crystal & space group & system & theory & remark & result & measured \\
\hline
C7H9NO6S & P-1 & under an applied pressure of 0.5 GPa & rVV10 & - & theoretical bandgap 3.12 eV & - \\
BaBiCuSeTe2 & Cmc2_1 & - & Hartree-Fock & - & theoretical minimum direct band gap 6.737 eV & - \\
MgPbHg6Se8 & Pm & - & HSE06 & - & theoretical minimum direct band gap 1.201 eV; median optical transition energy E_med 4.233 eV & - \\
Zr & Fm-3m & - & GGA-PBEsol & doubtful & volume 22.3 Å3/atom & Zr (Im-3m): volume 23.72 Å³/atom (diffraction) \\
NaNbS2 (sodium niobium sulfide) & P-6m2 & - & MACE-MPA-0 (machine-learned potential) & - & ΔH_f -1.23 eV per atom & - \\
Ge & C2/m & - & vdW-DF2 & - & volume 28.9 Å3/atom & Ge (Fd-3m): volume 22.64 Å³/atom (298 K, diffraction) \\
ordered InSb0.5As0.5 & P-4m2 & ε_[110] = +1%, uniaxial & LDA & - & volume 30.7 Å3/atom & - \\
MnSe4Si & C2/m & under biaxial strain of -1% in the (100) plane & HSE12s & - & highest spin magnetic moment among all atomic sites 3.978 μ_B & - \\
C16H10ZnN4O2 & P-1 & under an applied pressure of 1 GPa & rVV10 & - & volume 9.4 Å3/atom & - \\
NTi2Zn MAX phase & - & - & LDA & - & electronic density of states near the Fermi level (within about 0.2 eV) 0.535 states/eV per atom & - \\
Co3Ni intermetallic & Pm-3m & under an applied pressure of 8 GPa & r²SCAN & doubtful: it includes the strain energy of another functional's geometry & enthalpy relative to the P-6m2 phase -8.66 meV atom⁻¹ & - \\
TiAl2 intermetallic & Pmmn & under biaxial strain of +0.75% in the (001) plane & GGA-PBEsol & - & volume 16.4 Å3/atom & unstrained TiAl2 (Cmmm): volume 16.09 Å³/atom (diffraction) \\
GaAl2Sb3 (gallium aluminum antimonide) & P3m1 & - & GW (G0W0@PBE) & - & theoretical minimum direct band gap 1.048 eV & - \\
MgMnRu4Ga2 & P4/mmm & at 7.5 GPa & GGA-PBEsol & - & volume 13.0 Å3/atom & - \\
Ir3Pd5 intermetallic & P4/mmm & - & vdW-DF2 & - & ΔH_f 0.13 eV per atom & - \\
Ba2Ga7Sn intermetallic & P-4m2 & - & r²SCAN & - & electronic density of states near the Fermi level (within about 0.2 eV) 0.252 states/eV per atom & - \\
SrAuAs (strontium gold arsenide) & P-6m2 & under biaxial strain of -2.4% in the (0001) plane & LDA & - & electronic density of states near the Fermi level (within about 0.2 eV) 0.301 states/eV per atom; mean Fermi velocity ⟨v_F⟩ 4.266 10⁵ m/s; strain energy 19.90 meV atom⁻¹; average in-plane normal stress (+ tensile, − compressive) -5.771 GPa & - \\
FrCrF6 & R-3m & spins ferromagnetic & vdW-DF2 & - & net spin moment 0.12 μB/atom & - \\
Sn3HgS4 (tin mercury sulfide) & P-43m & - & LC-ωPBE & - & volume 31.2 Å3/atom & - \\
TaTi5C2 (tantalum titanium carbide) & Pm & - & r²SCAN & - & electronic density of states near the Fermi level (within about 0.2 eV) 0.706 states/eV per atom & - \\
Nb4Co3Ni3Al2 intermetallic & Pm & - & r²SCAN & - & unit-cell parameter a 4.857 Å; unit-cell parameter b 7.648 Å; lattice constant c 4.881 Å; D_calc 8.194 g/cc; ⟨d_NN⟩ 2.480 Å; ∠(a, c) of the conventional cell 119.5 degrees & - \\
CO2 & P4_2/mnm & - & HSE06 & - & theoretical bandgap 8.43 eV & - \\
Hf2TiPtSe8 (hafnium titanium platinum selenide) & P2/m & under an applied pressure of 2 GPa & N12 & doubtful: the average over energy may be far from the value at the Fermi level itself, and can even change the other way & electronic density of states near the Fermi level (within about 0.4 eV) 0.263 states/eV per atom & - \\
Ag3NbO4 (silver niobium oxide) & I-42m & - & MS1 & - & m_e* 0.58 m₀ & - \\